{"compound": "Bi12LaRu4", "space_group": "Im-3", "method": "r²SCAN", "total magnetic moment per atom [μB/atom]": 0.00}
{"compound": "F6MnRb2", "space_group": "P6_3mc", "method": "r2SCAN+U+rVV10", "calculated lowest direct bandgap [eV]": 4.13}
{"compound": "AuGeLa", "space_group": "P2_13", "experiment": "AuGeLa (P63mc): volume 23.45 Å³/atom (diffraction)", "method": "r²SCAN", "atomic volume [Å³ per atom]": 25.2}
{"compound": "FeO7ScZn4", "space_group": "P3m1", "method": "r2SCAN+U", "enthalpy of formation [eV atom⁻¹]": -2.11}
{"compound": "inverse spinel Mn2NiO4", "space_group": "Imma", "experiment": "Mn2NiO4 (spinel, Fd-3m): saturation moment per atom 0.25 μB", "method": "PBE+U", "total magnetic moment per atom [μB/atom]": 0.86}
{"compound": "ScZn12", "space_group": "I4/mmm", "method": "PBE", "ρ_calc [g/cm³]": 6.90, "signed distance to the hull of all other phases (positive above) [meV atom⁻¹]": -6, "cohesive energy [eV atom⁻¹]": 1.47, "DOS(E_F) [per eV per atom]": 0.21}
{"compound": "Cl6CsKSb", "space_group": "P-1", "method": "HSEsol", "calculated lowest direct bandgap [eV]": 1.23, "ρ_calc [g/cm³]": 3.04}
{"compound": "SrPa2O6", "space_group": "P-3m1", "method": "the Bethe-Salpeter equation (on r2SCAN's bands)", "BSE binding energy of the lowest singlet exciton [eV]": 1.021, "E(first bright exciton) − E(S_1) [meV]": 0.000, "total oscillator strength density of the lowest-lying bright exciton [per nm³]": 0.26, "f_osc (first bright exciton, optimal polarization) [per nm³]": 0.4, "energy of the lowest singlet exciton relative to the lowest triplet [meV]": 296.5}
{"compound": "Hf2O6Sn", "space_group": "Pbcn", "method": "r²SCAN", "enthalpy of formation [eV atom⁻¹]": -3.13}
{"compound": "rhombohedral GaLaO3", "system": "compare: mixture", "experiment": "GaLaO3 (orthorhombic perovskite, Pnma): band gap 4.4 eV", "method": "PBEsol", "GGA-PBEsol bandgap E_g [eV]": 3.70}
{"compound": "BNi3", "space_group": "Pnma", "experiment": "density 8.2 g/cm³ (orthorhombic, theoretical density)", "method": "r²SCAN", "ρ_calc [g/cm³]": 8.48, "signed distance to the hull of all other phases (positive above) [meV atom⁻¹]": -13, "cohesive energy [eV atom⁻¹]": 5.28, "DOS(E_F) [per eV per atom]": 0.65}
{"compound": "Li4O5Re", "space_group": "I4/m", "method": "r²SCAN", "bulk modulus B [GPa]": 88}
{"compound": "Al2Be2C3Mg", "space_group": "P-3m1", "method": "r²SCAN", "bulk modulus B [GPa]": 161}
{"compound": "K4Li3As7Te7O42", "space_group": "P312", "method": "r2SCAN+rVV10", "enthalpy of formation [eV atom⁻¹]": -1.45}
{"compound": "Cl6Mn2Ni", "space_group": "Pnnm", "method": "r2SCAN+U+rVV10", "largest local moment [μ_B]": 4.46, "J_s [T]": 0.00, "E(lowest non-FM order) − E(FM) [meV per magnetic atom]": -42}
{"compound": "CsTlSn2Te6", "space_group": "P1", "method": "r²SCAN", "atomic volume [Å³ per atom]": 41.6}
{"compound": "MnSe", "space_group": "P4_2cm", "method": "PBE", "largest local moment [μ_B]": 4.05, "J_s [T]": 0.00, "E(lowest non-FM order) − E(FM) [meV per magnetic atom]": -95}
{"compound": "CoSiTh", "space_group": "Cmcm", "method": "PBE", "atomic volume [Å³ per atom]": 19.1}
{"compound": "As3K2SbTe2", "space_group": "P-1", "method": "r2SCAN+rVV10", "remark": "the crystal is unstable", "energy released on O2 uptake [eV per molecule]": 5.13}
{"compound": "O8P3Rb", "space_group": "P-3", "method": "r²SCAN", "calculated lowest direct bandgap [eV]": 6.13}
{"compound": "FeP2O6", "space_group": "C2/c", "method": "r2SCAN+U", "largest local moment [μ_B]": 3.48, "J_s [T]": 0.00, "E(lowest non-FM order) − E(FM) [meV per magnetic atom]": -2}
{"compound": "FeAl2O4", "space_group": "I41/amd", "method": "r2SCAN+U", "transport spin polarization for the optimal current direction [%]": 0.0, "maximum altermagnetic splitting ΔE_max [eV]": 0.00, "avg. altermagnetic splitting ΔE_avg [eV]": 0.000}
{"compound": "AsISe", "space_group": "P3m1", "experiment": "AsISe (P21/c): volume 30.09 Å³/atom (diffraction)", "method": "r2SCAN+rVV10", "atomic volume [Å³ per atom]": 28.6}
{"compound": "NaF", "space_group": "P63/mmc", "experiment": "NaF (NaCl structure, Fm-3m): band gap 11.6 eV", "method": "HSE06", "calculated lowest direct bandgap [eV]": 8.53}